At the r²SCAN level, antiperovskite Ti3AlC shows a modulus of rigidity of 109 GPa and a tensile modulus of 267 GPa. As measured, it has a shear modulus of 83.4 GPa (powder) and a Young's modulus of 208.9 GPa (powder). According to r²SCAN, Sc2WO6 (P321) has a modulus of rigidity of 74 GPa and a tensile modulus of 195 GPa. At the r²SCAN level, Sc2OSe2 (C2/m) shows a modulus of rigidity of 37 GPa and a tensile modulus of 95 GPa. According to r²SCAN, Rh7Ir (Fm-3m) has a modulus of rigidity of 168 GPa and a tensile modulus of 424 GPa. According to r²SCAN, Cd3Te2S (Cc) has a modulus of rigidity of 15 GPa and a tensile modulus of 41 GPa. According to r²SCAN, CuNbTe2 (P2_1/m) has a modulus of rigidity of 40 GPa and a tensile modulus of 101 GPa. At the r²SCAN+rVV10 level, BaCaI4 (P2/c) shows a modulus of rigidity of 9 GPa and a tensile modulus of 23 GPa. According to r²SCAN, TaPd (P4/nmm) has a modulus of rigidity of 78 GPa and a tensile modulus of 210 GPa. At the r²SCAN level, ScZr3Sb2 (I4mm) shows a modulus of rigidity of 41 GPa and a tensile modulus of 109 GPa. At the r²SCAN level, MnGa2 (P4/mmm) shows a modulus of rigidity of 63 GPa and a tensile modulus of 151 GPa. According to r²SCAN, Lu5Ge3 (P63/mcm) has a modulus of rigidity of 65 GPa and a tensile modulus of 155 GPa. According to r²SCAN+rVV10, spinel MgMn2O4 (I4_1/amd) has a modulus of rigidity of 58 GPa and a tensile modulus of 155 GPa. At the r²SCAN level, La5Os2O12 (C2/m) shows a modulus of rigidity of 60 GPa and a tensile modulus of 159 GPa. At the r²SCAN level, LaInO (P4/nmm) shows a modulus of rigidity of 18 GPa and a tensile modulus of 48 GPa. According to r²SCAN, TiNi4P2 (P4_2/mnm) has a modulus of rigidity of 78 GPa and a tensile modulus of 209 GPa. At the r²SCAN level, FeGa3 (P4_2/mnm) shows a modulus of rigidity of 75 GPa and a tensile modulus of 186 GPa. According to r²SCAN, ZrSi2 (Cmcm) has a modulus of rigidity of 101 GPa and a tensile modulus of 240 GPa. Experiment gives ZrSi2 (Cmcm) a Young's modulus of 270 GPa (orthorhombic). At the r²SCAN level, SrCa2O3 (P-3m1) shows a modulus of rigidity of 72 GPa and a tensile modulus of 176 GPa. According to r²SCAN, Sc5HfN5 (C2/m) has a modulus of rigidity of 146 GPa and a tensile modulus of 350 GPa. According to r²SCAN, TiMo3 (Immm) has a modulus of rigidity of 86 GPa and a tensile modulus of 230 GPa. According to r²SCAN+rVV10, InGa2N3 (Cm) has a modulus of rigidity of 85 GPa and a tensile modulus of 219 GPa. According to r²SCAN, Th2Co2Tl (Cmmm) has a modulus of rigidity of 31 GPa and a tensile modulus of 85 GPa. According to r²SCAN, L12 ScAl3 (Pm-3m) has a modulus of rigidity of 80 GPa and a tensile modulus of 188 GPa. Experimentally, it has a shear modulus of 68 GPa (L1_2, 298 K) and a Young's modulus of 166 GPa (L1_2, 298 K). According to r²SCAN, Fe5Ni4 (I4/mmm) has a modulus of rigidity of 66 GPa and a tensile modulus of 177 GPa.